DFT (PBEsol) predicts that CoBa₃O₆ in C2/m (remark: without LO-TO splitting) has a highest zone-center phonon of 641 cm⁻¹. r2SCAN meta-GGA predicts that Al3BP2As2 in Pmm2 (remark: without LO-TO splitting) has a highest zone-center phonon of 610 cm⁻¹. PET-OMat-S (machine-learned potential) gives Zr₃Y in P6̄m2 (remark: without LO-TO splitting) a highest zone-center phonon of 166 cm⁻¹. HSE06 hybrid DFT predicts that GeTe₂ in P3₁21 (remark: without LO-TO splitting) has a highest zone-center phonon of 236 cm⁻¹. HSE06+D3(BJ) gives 2H-NbS₂ (shear strain of +4.5% between the [11̄00] and [0001] directions) (remark: without LO-TO splitting) a highest zone-center phonon of 442 cm⁻¹. Measurements on unstrained NbS2 (3-layer polytype, R3m) find a highest zone-centre phonon of 450 cm⁻¹ (Raman spectroscopy). r2SCAN+D3(BJ) gives ZrO₂ in P4₂/nmc (shear strain of +3% between the [100] and [001] directions) (remark: without LO-TO splitting) a highest zone-center phonon of 657 cm⁻¹. In experiments on unstrained ZrO2 (tetragonal, P42/nmc), the highest zone-centre phonon is 648 cm⁻¹ (powder, Raman spectroscopy). BLYP predicts that Cu₃PS₄ in P4̄3m (remark: without LO-TO splitting) has a highest zone-center phonon of 365 cm⁻¹. When Cu3PS4 (Pmn21) is measured, the highest zone-centre phonon is 539 cm⁻¹ (298 K, A' mode, IR and Raman). r2SCAN meta-GGA predicts that La2Ag2O5 in C2/m (-4.5% biaxial strain in the (100) plane, other dimensions held) (remark: without LO-TO splitting) has a highest zone-center phonon of 663 cm⁻¹. DFT (PBEsol) gives Co₃Si₂ in R3̄m (remark: without LO-TO splitting) a highest zone-center phonon of 495 cm⁻¹. PET-OMat-S (machine-learned potential) predicts that Co₂TaB₄ in Immm (remark: without LO-TO splitting) has a highest zone-center phonon of 796 cm⁻¹. r2SCAN meta-GGA predicts that Co₃FeCa₂Si₂P₂ in C2 (ε_biax = -1.2% in the (001) plane) (remark: without LO-TO splitting) has a highest zone-center phonon of 422 cm⁻¹. DFT (PBEsol) gives Mg3Zn5S7Se in P3m1 (remark: without LO-TO splitting) a highest zone-center phonon of 414 cm⁻¹. DFT (PBEsol) gives GaIr₂Nb in I4/mmm (remark: without LO-TO splitting) a highest zone-center phonon of 230 cm⁻¹. HSE06 hybrid DFT gives MgMnC2O6 in R-3 (remark: without LO-TO splitting) a highest zone-center phonon of 1482 cm⁻¹. BEEF-vdW gives GaInTe₂ in I4/mcm (remark: without LO-TO splitting) a highest zone-center phonon of 214 cm⁻¹. PET-OMAD-S (machine-learned potential) predicts that ZrSi₃CGe₃ in Amm2 (remark: without LO-TO splitting) has a highest zone-center phonon of 757 cm⁻¹. r2SCAN meta-GGA gives BiTlLi₂Br₆ in R3̄ (remark: without LO-TO splitting) a highest zone-center phonon of 238 cm⁻¹. MACE-MPA-0 (machine-learned potential) predicts that Au₂BaP₄ in I4/mmm (remark: without LO-TO splitting) has a highest zone-center phonon of 360 cm⁻¹. DFT (PBEsol) predicts that tetragonal YNbO4 in I41/a (+1.5% uniaxial strain along [001], other dimensions held) (remark: without LO-TO splitting) has a highest zone-center phonon of 785 cm⁻¹. In experiments on unstrained YNbO4 (M fergusonite (monoclinic), C2/c), the highest zone-centre phonon is 815 cm⁻¹ (powder, Raman-active modes only, Raman spectroscopy). r2SCAN meta-GGA predicts that ScAlGe₂O₇ in C2 (remark: without LO-TO splitting) has a highest zone-center phonon of 949 cm⁻¹. DFT (PBEsol) predicts that ε-TiO (remark: without LO-TO splitting) has a highest zone-center phonon of 590 cm⁻¹. r2SCAN meta-GGA gives AgCo₂Zr₂ in Immm (ε_biax = -1.5% in the (001) plane) (remark: without LO-TO splitting) a highest zone-center phonon of 317 cm⁻¹. DFT (PBEsol) gives orthorhombic MgSiN₂ (ε_biax = +2.25% in the (100) plane) (remark: without LO-TO splitting) a highest zone-center phonon of 910 cm⁻¹. When unstrained MgSiN2 (wurtzite-derived orthorhombic, Pna21) is measured, the highest zone-centre phonon is 1026 cm⁻¹ (powder, Raman). DFT (PBEsol) predicts that wurtzite ZnTe in P6₃mc (uniaxial strain ε = +1.5% along [112̄0]) (remark: without LO-TO splitting) has a highest zone-center phonon of 183 cm⁻¹. In the lab, unstrained ZnTe (zinc blende, F-43m) shows a highest zone-centre phonon of 177 cm⁻¹ (single crystal, 300 K, off-resonance Raman).